With GGA-PBEsol, we obtain for K3NaN4I2 (Cm, no. 8) a Debye temperature derived from elastic moduli of 169.3 K.
Calculations on Ba2Sc2Ag2SeS5 (Cm) with r²SCAN yield a mass per unit volume of 4.807 g/cc, a ⟨dNN⟩ of 2.681 Å, a lattice constant a of 17.16 Å, a b-axis lattice constant of 3.956 Å, a c-axis length of 8.541 Å and a conventional unit cell angle β of 102.5 degrees.
Calculations on YAlTe3 (P21/m, no. 11) with LDA yield a formation energy of -0.8 eV/atom.
With AM05, we obtain for Ta3Ga (Pm-3n, no. 223) an average DOS within approximately ±0.2 eV of the Fermi level of 1.401 states/eV per atom.
With r²SCAN, we obtain for L12 MnNi3 (Pm-3m, no. 221) (+1% uniaxial strain along [001]) a V/N of 11 Å³/atom. In experiments on unstrained MnNi3 (Pm-3m), the volume is 11.60 Å³/atom (diffraction).
With DD-RSH-CAM, we obtain for NaCl (+0.8% biaxial strain in the (110) plane) a calculated min. direct gap of 8.701 eV. Measurements on unstrained NaCl (NaCl structure, Fm-3m) find a band gap of 8.5 eV (approximate value).
With rSCAN, we obtain for V4GaGe (P4/mmm, no. 123) an average DOS within approximately ±0.2 eV of the Fermi level of 0.712 states/eV per atom.
With r2SCAN+rVV10, we obtain for Sr2Ni2InSn5 (Amm2, no. 38) an average DOS within approximately ±0.4 eV of the Fermi level of 0.348 states/eV per atom.
With r2SCAN+rVV10, we obtain for ZrNiCdAl (P-6m2, no. 187) (on the lattice of ZrNiAuAl) an average DOS within approximately ±0.2 eV of the Fermi level of 0.398 states/eV per atom.
Calculations on Al2AsSb (P3m1) (at 2 GPa) with r²SCAN yield a (V − V0)/V0 of -2.916 %.
Calculations on orthorhombic YInO3 (at 3 GPa) with r²SCAN (remark: without LO-TO splitting) yield a maximum zone-center phonon frequency (no LO-TO splitting) of 642 1/cm. Measurements on YInO3 (P63cm) at ambient pressure find a highest zone-centre phonon of 611 cm⁻¹ (powder, 295 K, Raman).
Calculations on ordered Sn0.1Ge0.3Si0.6 (I-4m2, no. 119) (-2% uniaxial strain along [110]) with r²SCAN (remark: without LO-TO splitting) yield a maximum zone-center phonon frequency (no LO-TO splitting) of 477 1/cm.